Calculated properties

## hexagonal Sn2CoFe (P6/mmm)
r2SCAN+rVV10 results
total magnetic moment per atom: 0.83 μB/atom

## tetragonal PbZrBa2O6 (P4/mmm), on the lattice of Ba2TiPbO6
BLYP results
calculated energy gap: 0.00 eV

## cubic RuHfSn2O6 (Fm-3m)
GGA-PBEsol results
V/N: 12.8 Å^3/atom

## trigonal ZnCuS2 (P3m1), +2% biaxial strain in the (0001) plane
PET-MAD-S 1.6 (machine-learned potential) results
strain energy per atom: 5.800 meV per atom
mean biaxial stress (tension positive): 2.425 GPa

## HfZrO4 (P-4m2), -1.6% biaxial strain in the (001) plane
DFT-LDA results
remark: doubtful
mh* (harmonic average over directions): 1.200 m0

## alpha-CaF2, -1% biaxial strain in the (111) plane
DFT-LDA results
CBM effective mass: 0.55 m0

## Ru2NiAl (Fm-3m), at 6 GPa
GGA-PBE results
calculated energy gap: 0.00 eV

## hexagonal Be2K2AsP (P-6m2)
GGA-PBEsol results
lowest zone-center optical phonon frequency (negative if imaginary): 73.75 cm^-1

## zircon VGdO4
GGA-PBE results
CBM effective mass: 1.10 m0

## monoclinic Sn2VMoSe8 (Pm), +1.6% biaxial strain in the (001) plane
rev-vdW-DF2 results
V/N: 23.5 Å^3/atom

## orthorhombic Sn8AuNi (C222), -2% biaxial strain in the (001) plane
GGA-PBE results
V/N: 24.6 Å^3/atom

## monoclinic Bi6In2Gd5 (P2/m)
PBE+U results
V/N: 30.8 Å^3/atom

## wurtzite CuCl (P63mc), -1.5% biaxial strain in the (0001) plane
DFT-LDA results
V/N: 17.9 Å^3/atom
observed: unstrained CuCl (P63mc): volume = 21.25 Å³/atom (diffraction)

## hexagonal Ni2AsSb (P-6m2), at 4 GPa
SCAN results
V/N: 14.9 Å^3/atom

## cubic Rh2P (Fm-3m)
SevenNet-l3i5 (machine-learned potential) results
V/N: 14.3 Å^3/atom
observed: volume = 13.90 Å³/atom (diffraction)

## orthorhombic Re3B (Cmcm), at 10 GPa
DFT-LDA results
calculated energy gap: 0.00 eV
observed: Re3B (Cmcm) at ambient pressure: band gap = 0 eV (a metal, no gap)